Simulation summary

crystal, symmetry, case, theory, volume [Å³/atom], experiment
Ni3CuSn2, P6/mmm, -, LDA, 15.1, -
Hf₂TaCN, R3m, -, PBEsol, 13.4, -
hexagonal germania, -, (0001) in-plane biaxial strain of -3%, rigid-ion Morse (force field), 15.6, "unstrained GeO2 (P3121): volume 13.54 Å³/atom (298 K, diffraction)"
HfZrZnIn intermetallic, I4/mmm, -, PET-MAD-S 1.6 (machine-learned potential), 19.8, -
CaMgScWO₆, Cm, -, r²SCAN+D3(BJ), 11.5, -
niobium germanide (Nb₂Ge), P4/nmm, -, PET-MAD-S 1.6 (machine-learned potential), 17.1, -
OsSi₄Sb₄, P1, -, PET-OMAD-S (machine-learned potential), 22.6, -
ordered Mg₀.₇₅Hg₀.₂₅Te, P4̄3m, uniaxial strain ε = +1.5% along [001], HSE06, 34.2, -
lanthanum aluminum chloride (LaAlCl₆), Fm3̄m, -, HSE06, 33.0, -
tin niobium telluride (Sn₂NbTe₂), I4/mmm, -, LDA, 24.1, -
strontium platinum germanide (SrPtGe₃), I4mm, -, r2SCAN, 20.6, -
gold indium telluride (AuInTe₄), C2/m, (001) in-plane biaxial strain of -1.5%, PET-OMat-S (machine-learned potential), 30.4, -
Mo₄Ag intermetallic, I4/m, -, PBEsol, 15.6, -
strontium diazenide (SrN₂), C2/c, -, r²SCAN-L, 15.3, -
TiRuNiZn intermetallic, Pmmm, -, r2SCAN, 13.0, -
Sn3SiGe4, Cm, -1.5% uniaxial strain along [001], PBEsol, 26.6, -
orthorhombic platinum silicide, Pnma, uniaxial strain ε = +1% along [001], HSE06, 15.0, unstrained PtSi (Pnma): volume 14.79 Å³/atom (diffraction)
CaY2Pt2Au, I4mm, -, OFR2, 21.4, -
Ca₂AgMg intermetallic, Amm2, -, r2SCAN, 29.8, -
rubidium zinc aluminum sulfide (RbZn₂AlS₄), I4̄2m, -, r2SCAN, 22.6, -
Cs2RuBr5Cl, I4mm, -, r2SCAN, 34.4, -
PtSBr₂, P2₁/m, (100) in-plane biaxial strain of +1%, r²SCAN+rVV10, 25.0, -
potassium silanide (KSiH₃), P2₁/m, -, SCAN+rVV10, 15.4, KSiH3 (Pnma): volume 16.26 Å³/atom (diffraction)
Mg₂Zn₂S₃Te, R3m, -, SOGGA, 22.8, -